Computed values

We ran HSE06 on Sr2Pt3LiSb4 in P-4m2, No. 115 and found that its computed band-gap energy is 0.00 eV. We ran PET-OMAD-S (machine-learned potential) on La4As2SbBi in P2/m, No. 10 (ε_[100] = -2.4%, uniaxial) and found that its strain energy Es is 1.287 meV per atom and its σ (uniaxial, tension positive) is -0.507 GPa. We ran LDA on Bi2O2Se (bismuth oxyselenide) in I4/mmm, No. 139 (sheared by +0.75% between the [001] and [100] axes) (remark: doubtful) and found that its directional harmonic mean hole mass ⟨1/mh*⟩⁻¹ is 0.463 m_0. As measured, unstrained Bi2O2Se (I4/mmm) has a hole mass of 0.3 m_e (single crystal, transverse, ARPES). When Zr2AuAl in I4/mmm, No. 139 is calculated with LDA, the density of states within about 0.2 eV of the Fermi energy is 0.923 states/eV per atom and the average band velocity magnitude at EF is 3.997 10⁵ m/s. We ran WC on Bi2Si3O9 in P6_3/m, No. 176 (biaxial ε∥ = -1.5%, (10-10) plane) and found that its computed minimum direct band gap is 3.453 eV. When Ga2Al4AsP5 in P3m1, No. 156 is calculated with PBEsol, the me* is 0.33 m_0. When Ta3Pb in I-42m, No. 121 is calculated with HSE06, the density of states within about 0.4 eV of the Fermi energy is 0.410 states/eV per atom. When SrPdCl6 in R-3m, No. 166 is calculated with HSE06+D3 (remark: doubtful: it relaxed to a cell whose proportions differ from the given one's by over 8%), the computed minimum direct band gap is 2.124 eV. We ran r²SCAN on LuAgMo2O8 in P-3m1, No. 164 (at a pressure of 5 GPa) (remark: doubtful) and found that its directional harmonic mean hole mass ⟨1/mh*⟩⁻¹ is 5.647 m_0. We ran PBEsol on CrN (chromium mononitride) in P6_3/mmc, No. 194 (ε_[1-100] = -3%, uniaxial) and found that its volume per atom is 7.7 Å³/atom. In the lab, unstrained CrN (Fm-3m) shows a volume of 8.92 Å³/atom (diffraction). When Pb4SnSe5 in R-3m, No. 166 is calculated with HSE06, the computed minimum direct band gap is 0.521 eV. When C5H9NO3S in P1, No. 1 is calculated with optB86b-vdW, the directional harmonic mean hole mass ⟨1/mh*⟩⁻¹ is 3.343 m_0. When Ta2WMo6 in C2/m, No. 12 (ε_[001] = +1%, uniaxial) is calculated with EAM (force field), the volume per atom is 16.2 Å³/atom. We ran HSE06 on Sr2HgPAs in Cmc2_1, No. 36 and found that its computed minimum direct band gap is 0.907 eV. When MgCr3VSe8 in R3m, No. 160 (at the lattice parameters of MgCr3VS8) is calculated with HSE06, the computed band-gap energy is 0.27 eV. When AuPd4Sb in R-3m is calculated with HSE06, the density of states within about 0.2 eV of the Fermi energy is 0.277 states/eV per atom.